Calculated properties

PBEsol gives Pb3Si3N8 [P-6] a volumetric mass density of 7.072 g/cc, a mean NN distance of 1.853 Å, an a-axis length of 8.339 Å, a c of 3.189 Å and a ⟨d⟩ from the Pb site to its 4 NNs of 2.139 Å.
PBE gives VTi3O8 [P-4m2] (-0.8% uniaxial strain parallel to [001]) a V/N of 11 Å^3/atom.
PBE predicts that ordered In0.5Ga0.5AlO3 [Cm] (+1% uniaxial strain parallel to [001]) has a calculated direct band gap of 2.778 eV.
revPBE predicts that lonsdaleite (carbon) has a polycrystalline shear modulus in the Voigt-Reuss-Hill approximation of 507.8 GPa, a Hill-averaged Young's modulus of 1079 GPa, an elastic stiffness constant C11 of 1140 GPa, an elastic stiffness constant C12 of 88.04 GPa and an elastic stiffness constant C13 of -0.62 GPa. In experiments on C (Fd-3m), the shear modulus is 535.7 GPa (295 K, Voigt-Reuss-Hill average of measured elastic constants). In experiments on C (diamond, Fd-3m), the Young's modulus is 1200 GPa (natural diamond).
HSE06@PBE predicts that ordered GaP0.875As0.125 [R3] has a calculated direct band gap of 0.581 eV.
PBEsol predicts that WMo2N3 [C2/m] (+2% biaxial strain in the (001) plane) has an average DOS within approximately ±0.4 eV of the Fermi level of 0.461 states/eV per atom, an E(ε) − E(0) of 16.55 meV atom⁻¹ and a ⟨σ∥⟩ (tension positive) of 13.19 GPa.
PW91 gives AlZn [R-3m] (remark: doubtful: it relaxed to a cell whose proportions differ from the given one's by over 8%) an average DOS within approximately ±0.2 eV of the Fermi level of 0.324 states/eV per atom and a Fermi-surface average of vF of 14.18 10⁵ m/s.
HSE06+D4 predicts that Al2In4P3N3 [Cm] has a calculated bandgap of 0.0 eV.
PBE gives a sheet of BiSbI6 an electron affinity (EA) of 3.8 eV.
r2SCAN predicts that Bi3Ca6Br2Cl [P31m] has a ΔHf of -1.5 eV per atom.
PBEsol gives Sb2WO6 [Aea2] a calculated direct band gap of 1.177 eV. When Sb2WO6 (P-1) is measured, the band gap is 2.42 eV (nanostructure, UV-vis absorption edge of a suspension).
SCAN predicts that MnAuKS2 [I-4m2] (remark: not the ground state) has a me* of 0.20 m0.
PBEsol predicts that ordered PbCl0.4Br1.6 [P4/n] (remark: doubtful) has a harmonic mean of the directional hole effective masses of 1.252 m0.
PBE+U gives GdSBr [P21/c] an a-axis length of 6.953 Å, a cell length b of 6.968 Å, a c of 6.907 Å and a lattice angle β of the conventional cell of 100.2 °.
GW (G₀W₀@PBE) gives h-magnesia [P63/mmc] a calculated bandgap of 5.5 eV. Experiment gives MgO (rock-salt, Fm-3m) a band gap of 7.8 eV (approximate).
PBE0@PBE gives Ga2AlP3 [I-4m2] (at 4 GPa) a calculated direct band gap of 3.127 eV.
r2SCAN gives 10H-silicon carbide [P3m1] (+1% uniaxial strain parallel to [1-100]) an a-axis length of 3.099 Å, a c of 25.16 Å, a volumetric mass density of 3.201 g/cc, a mean NN distance of 1.888 Å, a minimum distance from Si to its nearest neighbors of 1.887 Å and a maximum first-shell bond length around silicon of 1.897 Å. In the lab, unstrained SiC (10H, P3m1) shows a = 3.08, c = 25.18 Å. In the lab, unstrained SiC (phase not stated) shows a density of 3.16 g/cm³ (ceramic, 293 K, sintered).
PBEsol gives cadmium gallate (CdGa2O4) [R3m] (shear strain of +4.5% between the [1-100] and [0001] directions) a mean NN distance of 1.961 Å, a minimum distance from Ga to its nearest neighbors of 1.845 Å and a maximum first-shell bond length around gallium of 2.074 Å.
PBEsol predicts that Fe3InO6 [R3] (+1% biaxial strain parallel to (0001)) has a maximum site-projected spin moment of 3.766 μ_B, an E(ε) − E(0) of 1.918 meV atom⁻¹ and a ⟨σ∥⟩ (tension positive) of 3.306 GPa.
PET-OMat-S (machine-learned potential) predicts that γ-Ge3N4 [Fd-3m] (+1% biaxial strain in the (111) plane) has an E(ε) − E(0) of 3.296 meV atom⁻¹ and a ⟨σ∥⟩ (tension positive) of 5.077 GPa.
PBE gives CuAu-ordered In0.5Ga0.5P [P-4m2] ((001) plane strained biaxially by +2%, remaining dimensions unchanged) an E(ε) − E(0) of 8.124 meV atom⁻¹ and a ⟨σ∥⟩ (tension positive) of 2.735 GPa.
PBE+D3(BJ) predicts that Al2AsN [P4/mmm] (-1.5% uniaxial strain along [100]) has a lowest ω_opt(Γ) (< 0 if imaginary) of -320.4 cm^-1.
PBEsol predicts that Ni6PtFe [P4/mmm] (+0.5% biaxial strain parallel to (110)) has an average DOS within approximately ±0.2 eV of the Fermi level of 1.254 states/eV per atom, a near-EF spin polarization of -62.29 %, a maximum site-projected spin moment of 2.818 μ_B, an E(ε) − E(0) of 0.696 meV atom⁻¹ and a ⟨σ∥⟩ (tension positive) of 2.182 GPa.
MS2 gives ordered Mg0.5Zn0.5S [Cm] (-1.2% biaxial strain parallel to (001)) a calculated direct band gap of 3.348 eV.